Computed values

iron diboride (FeB2) (Pnma, No. 62), (010)-plane biaxial strain: -1% by r2SCAN meta-GGA (remark: without LO-TO splitting) → highest zone-center phonon 951 cm⁻¹
ordered Hf0.5Zr0.5Se2, 2D form, under an in-plane biaxial strain of +2% by HSE06@PBE → theoretical band gap 1.6 eV
V3Ti2Ge3 (P63/mcm) by DFT (PBEsol) → density 6.639 g/cm³, mean distance to the nearest neighbour 2.488 Å, lattice constant a 7.307 Å, lattice constant c 5.046 Å, mean distance from the V site to its 15 nearest neighbours 2.938 Å
ordered CoGe0.25Si0.75 (R3, No. 146), ε_[11-20] = +1%, uniaxial by GFN1-xTB (tight binding) → volume 12 Å³ per atom
InGaAs2 (P3m1) by HSE06 hybrid DFT → theoretical smallest direct gap 0.313 eV; vs lab value: Ga0.5In0.5As (alloy, F-43m): band gap = 0.72 eV (polycrystal, 300 K, direct, n = 5e16 to 2.5e18 cm-3, photoconductivity)
ordered TaHf0.5Ti0.5O4 (Immm, No. 71) by MACE-MPA-0 (machine-learned potential) → bulk modulus 202 GPa
In2AlSbAs2 (P3m1), +1.6% biaxial strain in the (0001) plane by DFT (PBEsol) → lattice constant a 4.380 Å, lattice constant c 10.49 Å, density 5.034 g/cm³, mean distance to the nearest neighbour 2.597 Å, shortest distance from As to its first shell of neighbours 2.456 Å, longest distance from As to its first shell of neighbours 2.664 Å
PtNiGe2 (Pmc21, No. 26), (001)-plane biaxial strain: -2.4% by DFT (PBE) → lattice constant a 3.519 Å, lattice constant b 5.922 Å, lattice constant c 5.747 Å, density 11.06 g/cm³, mean distance to the nearest neighbour 2.417 Å, shortest distance from Ge to its first shell of neighbours 2.393 Å
BN (Fmm2), -1% uniaxial strain along [010] by r2SCAN+rVV10 (remark: without LO-TO splitting) → highest zone-center phonon 1364 cm⁻¹; vs lab value: unstrained BN (hexagonal, AA' stacking, P63/mmc): highest zone-centre phonon = 1366 cm⁻¹ (Raman spectroscopy)
HfSnS2Se2 (P3m1, No. 156), (0001)-plane biaxial strain: -4.5% by PBE+D3(BJ) → energy relative to the unstrained cell 49.02 meV/atom, mean in-plane stress, positive in tension -7.914 GPa
cubic strontium titanate (Pm-3m, No. 221), (111)-plane biaxial strain: -3% by HSE06 hybrid DFT → theoretical band gap 3.3 eV; vs lab value: unstrained SrTiO3 (Pm-3m): band gap = 3.2 eV (powder, photoelectrochemical photocurrent spectrum)
MoSSe (P-3m1, No. 164) by GFN1-xTB (tight binding) (remark: doubtful: it relaxed to a cell whose proportions differ from the given one's by over 8%) → lowest optical phonon at the zone centre (negative if imaginary) 18.67 cm⁻¹